Simulation summary

[DFT (PBEsol)] GeSi11 [P3m1, no. 156]: mean atomic volume = 20.2 Å^3/atom
[DFT-LDA] ordered In0.5Ga2.5Te2 [Cm, no. 8]: mean atomic volume = 24.5 Å^3/atom
[HSE12] In2AuPd [P4/mmm, no. 123], at 10 GPa: mean atomic volume = 17.3 Å^3/atom
[PET-OMat-S (machine-learned potential)] MgCd2ZnSTe3 [Amm2]: mean atomic volume = 31.5 Å^3/atom
[rVV10] ordered Zr0.25Ti0.75F2 [R3m, no. 160]: mean atomic volume = 12.4 Å^3/atom
[revTPSS] NiRuMo2 [Cmmm, no. 65]: mean atomic volume = 13.7 Å^3/atom
[PET-OMat-S (machine-learned potential)] NiPd3Mn4 [P4/mmm, no. 123]: mean atomic volume = 14.4 Å^3/atom
[DFT-LDA] AuBa2As [Fm-3m, no. 225]: mean atomic volume = 29.5 Å^3/atom
[HSE06+D3(BJ)] ordered Zr0.5Ti0.5S3 [Pm, no. 6]: mean atomic volume = 18.6 Å^3/atom
[PET-MAD-S 1.6 (machine-learned potential)] Zn4Se3Te [Cm]: mean atomic volume = 24.2 Å^3/atom
[DFT (r2SCAN)] Cu3SeF2 [Immm, no. 71]: mean atomic volume = 13.6 Å^3/atom
[optB88-vdW] In3SeS [P2/m, no. 10]: mean atomic volume = 26.7 Å^3/atom
[BLYP] AlGa2BSb4 [P3m1, no. 156], (0001) biaxial strain, ε = +2%: mean atomic volume = 29.8 Å^3/atom
[DFT (r2SCAN)] CoTiSi [P4/nmm, no. 129]: mean atomic volume = 13.1 Å^3/atom
[DFT (PBEsol)] YCuAs [P-6m2]: mean atomic volume = 18.4 Å^3/atom
[SG4] InB3P2Sb2 [C2, no. 5]: mean atomic volume = 17.2 Å^3/atom
[DFT (PBEsol)] HfTaC2 [Pmmn]: mean atomic volume = 11.5 Å^3/atom
[DFT (r2SCAN)] GaCu4Sc [F-43m, no. 216]: mean atomic volume = 13.6 Å^3/atom
[DFT (r2SCAN)] GaAgSe2 [P-4m2, no. 115]: mean atomic volume = 24.8 Å^3/atom [lab value: GaAgSe2 (I-42d): volume 24.42 Å³/atom (diffraction)]
[hybrid DFT (HSE06)] CdZn3O2S2 [C2, no. 5]: mean atomic volume = 16.5 Å^3/atom
[hybrid DFT (HSE06)] MoZnO4 [P2/c, no. 13], (100) biaxial strain, ε = -4.5%: mean atomic volume = 10.4 Å^3/atom [lab value: unstrained MoZnO4 (P-1): volume 14.27 Å³/atom (diffraction)]
[SevenNet-l3i5 (machine-learned potential)] SnGa2ZnSr [Imm2, no. 44]: mean atomic volume = 23.4 Å^3/atom
[r2SCAN+SOC] SrBi2O6 [P-31m]: mean atomic volume = 16.0 Å^3/atom [lab value: volume 15.77 Å³/atom (diffraction)]
[DFT (PBEsol)] GaAlP2 [R3m], at 3 GPa: mean atomic volume = 19.6 Å^3/atom
[DFT (PBEsol)] Ti2Hf2CN [Pm, no. 6]: mean atomic volume = 14.0 Å^3/atom
[r2SCAN+D3(BJ)] Ba4Cl3FAt4 [I-42m, no. 121]: mean atomic volume = 35.3 Å^3/atom
[r2SCAN+D3(BJ)] AlGeSe [R-3m]: mean atomic volume = 24.1 Å^3/atom
[DFT (r2SCAN)] V2GaC [R3m]: mean atomic volume = 11.8 Å^3/atom
[DFT (r2SCAN)] InAg [P-1, no. 2]: mean atomic volume = 21.3 Å^3/atom
[HISS] Mn2YSi2 [Fmmm, no. 69] (remark: doubtful): mean atomic volume = 18.1 Å^3/atom
[TM] Co7In [Fm-3m]: mean atomic volume = 11.8 Å^3/atom
[PET-MAD-S 1.6 (machine-learned potential)] Li3FrS2 [P-3m1, no. 164], (10-10) biaxial strain, ε = -2%: mean atomic volume = 32.8 Å^3/atom